Calculated properties

Task: estimate the r2SCAN+rVV10 with HSE06 band edges result for In2Se3-oct on SiH (remark: unreliable, as it has next to no gap; this method failed a lab check: barrier for holes).
Answer: E<sub>v</sub>(bottom layer) - E<sub>v</sub>(top layer) 1.18 eV

Q: What does r2SCAN+rVV10 give for hexagonal MoS<sub>2</sub>(0001) on CsCl-type TlCl(110), coincidence cell 3?
A: The work per unit area to separate the interface into two free surfaces is 0.355 J m-2, the shortest distance across the interface is 3.48 Å and the interface dipole is -0.132 eV.

Q: What does DFT-r2SCAN give for trigonal Zn<sub>2</sub>Cr<sub>7</sub>Se<sub>3</sub>S<sub>6</sub> (P-31m) (remark: the magnetic order is undecided)?
A: The largest atomic magnetic moment is 3.49 μB, the saturation magnetization is 0.00 T and the Fermi-level spin polarization magnitude is 0.00 %.

Q: What does r2SCAN+rVV10 with HSE06 band edges give for Fm-3m NaF(100) on Fm-3m ZrO2(111)?
A: The E<sub>v</sub>(film) - E<sub>v</sub>(substrate) is -2.32 eV and the E<sub>c</sub>(film) - E<sub>c</sub>(substrate) is 1.52 eV.

Task: estimate the r2SCAN+rVV10 with HSE06 band edges result for the ZrSiO<sub>4</sub>(100)–Rh(001) interface.
Answer: n-type SBH 2.36 eV

Q: What does r2SCAN+rVV10 with HSE06 band edges give for the cubic CaSe(100)/rhombohedral RbHoSe<sub>2</sub>(0001) interface (remark: 4f levels left out)?
A: The E<sub>v</sub>(film) - E<sub>v</sub>(substrate) is -2.76 eV and the E<sub>c</sub>(film) - E<sub>c</sub>(substrate) is -2.48 eV.

Q: What does an estimate of the branch point (r2SCAN+rVV10) give for HgCdS2 (Pna21)?
A: The E<sub>CNL</sub> − E<sub>V</sub> is 1.05 eV.

Task: estimate the HSE06 with spin-orbit coupling where it matters, over all directions result for tetragonal CdIn<sub>2</sub>GeN<sub>4</sub> (I-42m).
Answer: conduction-band effective mass 0.12 m_e

Q: What does DFT-r2SCAN give for wurtzite ZnS?
A: The atomic volume is 20 Å^3/atom.
Experimentally, ZnS (P63mc) has a volume of 19.81 Å³/atom (diffraction).

Task: estimate the DFT-r2SCAN result for orthorhombic PbGe<sub>15</sub>O<sub>32</sub> (Cmmm).
Answer: ΔE<sub>f</sub> -1.7 eV atom⁻¹

Task: estimate the r2SCAN+rVV10 result for rhombohedral TlBiTe<sub>2</sub>(10-14) on SiC(110) (F-43m).
Answer: work per unit area to separate the interface into two free surfaces 1.42 J m-2, shortest distance across the interface 2.35 Å and interface dipole -0.954 eV

Q: What does r2SCAN+rVV10 give for hexagonal LaZn<sub>5</sub>(11-21) on monoclinic ZrO<sub>2</sub>(11-1) (remark: this method failed a lab check: work of separation)?
A: The work per unit area to separate the interface into two free surfaces is 1.12 J m-2.

Task: estimate the r2SCAN+rVV10 result for F-43m SiC(110) on Cmc21 Si2N2O(110).
Answer: work per unit area to separate the interface into two free surfaces 2.32 J m-2, shortest distance across the interface 1.48 Å and interface dipole 0.111 eV

Task: estimate the DFT-r2SCAN result for tetragonal YCo<sub>2</sub>Si<sub>2</sub> (I4/mmm).
Answer: magnetization M 0.0 μB per atom

Q: What does DFT-r2SCAN give for orthorhombic Ta<sub>4</sub>Co<sub>5</sub>Si<sub>3</sub> (Amm2)?
A: The ρ is 12.09 g/cm³, the ΔE vs. competing phases is 48 meV/atom, the cohesive energy is 6.28 eV atom⁻¹ and the density of states at the Fermi energy is 0.66 per eV per atom.

Q: What does r2SCAN+rVV10 with HSE06 band edges give for the cubic GaN(111)A/hexagonal AlN(0001)B interface?
A: The E<sub>v</sub>(film) - E<sub>v</sub>(substrate) is 1.22 eV and the E<sub>c</sub>(film) - E<sub>c</sub>(substrate) is -1.42 eV.
In experiments on the interface of AlN with GaN, the valence band offset is 0.6 eV (GaN's edge is the higher, film, GaN/AlN order, SiC or Al2O3 substrate, XPS) and the conduction band offset is 1.8 eV (in size, approximate value).